Formula	Symmetry	Case	expt.	Theory	Remark	Result
In₄Al₂As₅Sb	No. 1	-	-	DFT-r2SCAN	-	lattice constant a 4.267 Å; lattice constant b 7.402 Å; lattice constant c 11.29 Å
ordered ZnSn₀.₅Si₀.₅O₃	No. 148	-	-	rigid-ion Morse (force field)	-	shear modulus (Hill average) 44.72 GPa; Young's modulus (Hill average) 119.5 GPa; elastic constant C11 206.0 GPa; elastic constant C12 117.7 GPa; elastic constant C13 45.81 GPa; elastic constant C33 265.0 GPa
chalcopyrite AgInSe₂	No. 122	-	volume 27.27 Å³/atom (diffraction)	DFT-PBE	-	volume 29 Å³ per atom
cadmium selenide (CdSe)	-	film with its surfaces parallel to the (110) planes, about 13 Å thick, with S for the outermost Se	-	PBE+D4	-	electron affinity 4.7 eV
TaNbRu2	P4/mmm	-	-	DFT-r2SCAN	-	volume 16 Å³ per atom
Mn3Pt	P63/mmc	(0001) surface, 7.9 Å film	-	DFT (LDA)	doubtful	density of states at the Fermi level 0.513 states/eV per atom
In₃As₂Sb	No. 1	Ga atom occupying an In lattice site (site 4 of 6), 1 in 12	-	DFT-PBEsol	-	lattice constant a 4.381 Å; lattice constant b 7.614 Å; lattice constant c 11.58 Å; mean distance from the doped site to its 4 nearest neighbours 2.577 Å; change in volume per atom -1.682 %
delta-TiH₂	-	(111) surface, 5.1 Å film	bulk TiH2 (Fm-3m): band gap 0 eV (metallic, no gap)	DFT-PBE	-	calculated band gap 0.0 eV
B19 TiPt	No. 51	-	a = 4.592, b = 2.761, c = 4.838 Å (powder, on the paper's own axes)	DFT-PBE	-	lattice constant a 4.633 Å; lattice constant b 2.775 Å; lattice constant c 4.881 Å
Ti-Ni-In compound Ti₂Ni₂In	No. 136	(100) surface, 10.3 Å film	-	DFT-PBEsol	-	surface energy 2.2 J/m²
rock-salt TiC	Fm-3m	-	volume 10.13 Å³/atom (diffraction)	DFT-r2SCAN	-	volume 10 Å³ per atom
zinc selenide (ZnSe)	-	film with its surfaces parallel to the (101̄0) planes, about 10 Å thick	-	DFT-HSE06	-	ionization energy 6.2 eV